formula	space group	case	lab value	theory	remark	result
Mo2P3	P-6m2	+2.25% biaxial strain in the (0001) plane	-	HSE06 hybrid DFT	-	min. optical phonon freq. at Γ (imag. as negative) 147.1 cm-1
In7N2P4As	R3m	-	-	SOGGA	doubtful: it includes the strain energy of another functional's geometry	heat of formation 0.03 eV per atom
GdSnAl$_3$	No. 107	-	-	DFT (PBEsol)	-	heat of formation -0.22 eV per atom
zinc-blende AlAs	F-43m	-3% uniaxial strain along [110]	unstrained AlAs (F-43m): volume = 22.67 Å³/atom (diffraction)	DFT (PBEsol)	-	volume per atom 22.5 Å³ per atom
CdZn$_2$Te$_3$	No. 9	-	-	DFT (PBEsol)	-	bulk modulus 47 GPa
MgCd4S5	R3m	-	-	optB88-vdW	doubtful: it includes the strain energy of another functional's geometry	heat of formation -0.95 eV per atom
NaCl-type GaP	-	-	GaP (F-43m): volume = 20.24 Å³/atom (diffraction)	TM	-	volume per atom 16.1 Å³ per atom
Sc$_2$MgO$_4$	No. 160	-	-	r2SCAN-L	-	volume per atom 12.1 Å³ per atom
SrCaIr2Fe2Sn4	C222	-	-	HSE06 hybrid DFT	not the ground state	heat of formation -0.29 eV per atom
CuMgAs	No. 186	-	-	HSE06 hybrid DFT	-	min. optical phonon freq. at Γ (imag. as negative) 37.59 cm-1
NaLiMgS$_2$	No. 119	-	-	DFT-LDA	-	electron effective mass m* 0.30 mₑ
B$_7$NP$_6$	No. 119	-1.2% [001] uniaxial strain	-	HSE06 hybrid DFT	-	mean transverse strain ε$_{trans}$ 0.228 %
rock salt MgSe	No. 225	+4.5% (110) biaxial strain	unstrained MgSe (zinc blende, F-43m): band gap = 4.05 eV (300 K)	HSE06 hybrid DFT	-	calculated smallest valence-to-conduction band gap at the same k-point 2.750 eV
SrKTlO2	C2/m	-	-	HSE06+D3(BJ)	-	heat of formation -1.79 eV per atom
MgZrPdAg	No. 216	-	-	SevenNet-0 (machine-learned potential)	-	heat of formation -0.39 eV per atom
HfZrAg$_2$Cu$_2$Al$_2$	No. 115	using the HfZrPd$_2$Cu$_2$Al$_2$ cell parameters	-	HSE06 hybrid DFT	-	density of electronic states g(E) within roughly 0.2 eV on either side of the Fermi level 0.293 states/eV per atom